Simulation summary

We ran MVS on NdOBiS2 in P4/nmm and found that its magnetic moment per atom is 0.6 Bohr magnetons per atom.
We ran EV93 on Sr3In4O9 in R32 and found that its calculated smallest valence-to-conduction band gap at the same k-point is 2.122 eV.
We ran LDA on tetragonal MnFe$_2$Pt$_2$Pd$_5$ in P4mm, no. 99 (-2.4% (001) biaxial strain, out-of-plane dimension fixed) and found that its N(E) within ~0.2 eV of E$_F$ is 1.066 states/eV per atom, its near-E$_F$ spin polarization is -16.96 % and its maximum spin magnetic moment on a single atom is 3.583 Bohr magnetons.
When MoOs3 in Pmmn (+1.5% biaxial strain in the (100) plane) is calculated with HSE12s, the N(E) within ~0.2 eV of E$_F$ is 0.642 states/eV per atom, the E$_{strain}$ is 15.90 meV atom⁻¹ and the mean in-plane stress σ$_∥$ (positive = tensile) is 11.62 GPa.
We ran HSE06 on L12 FePd3 in Pm-3m and found that its magnetic moment per atom is 1.1 Bohr magnetons per atom. In experiments on it, the saturation moment per atom is 1.09 μB (Cu3Au type, 0 K, ordered state).
We ran SCAN on tetragonal SrRh$_4$P$_3$ in P4/mmm, no. 123 and found that its N(E) within ~0.2 eV of E$_F$ is 0.320 states/eV per atom.
When NbNi3Ge2 in P63/mmc is calculated with PET-OMat-S (machine-learned potential), the lowest Γ-point phonon frequency excluding acoustic modes (imaginary reported as negative) is 55.09 1/cm.
When tetragonal Ti$_4$MoIr$_3$ in I4/mmm, no. 139 (same cell size and shape as Hf$_4$MoIr$_3$) is calculated with PBEsol+SOC, the N(E) within ~0.2 eV of E$_F$ is 0.602 states/eV per atom.
When hexagonal MgBrI in P6$_3$mc, no. 186 (at 4 gigapascals) is calculated with LDA, the calculated band-gap energy is 3.1 eV.
We ran AM05 on tetragonal CoAuAgIn in I$\bar{4}$m2, no. 119 (at 3 gigapascals) and found that its magnetic moment per atom is 0.0 Bohr magnetons per atom.
When Ca2HgO3 in P-3m1 is calculated with SevenNet-0+D3(BJ) (machine-learned potential), the mean atomic volume is 14 Å³ per atom.
When trigonal WMo$_2$S$_2$Se$_2$Te$_2$ in P3m1, no. 156 (-1% (0001) biaxial strain) is calculated with PET-OMat-S+D3(BJ) (machine-learned potential), the E$_{strain}$ is 2.905 meV atom⁻¹ and the mean in-plane stress σ$_∥$ (positive = tensile) is -2.282 GPa.
We ran r²SCAN on Ta5WCr4 in P4/mmm (at 3 GPa) and found that its N(E) within ~0.2 eV of E$_F$ is 0.934 states/eV per atom.
When B1 CdS (at 2.5 gigapascals) is calculated with r2SCANh, the mean atomic volume is 20 Å³ per atom. Experiment gives CdS (F-43m) at ambient pressure a volume of 24.81 Å³/atom (diffraction).
When tetragonal In$_3$N$_2$As in I$\bar{4}$m2, no. 119 is calculated with r²SCAN, the mean atomic volume is 19 Å³ per atom.
When NaYO2 in R-3m is calculated with HSE06, the ρ is 4.330 g/cm³, the mean NN distance is 2.342 Å, the lattice parameter a is 3.397 Å, the cell length c is 16.57 Å and the mean distance between the yttrium site and the 6 closest atoms is 2.280 Å. Experimentally, it has a = 3.405, c = 16.601 Å (powder XRD).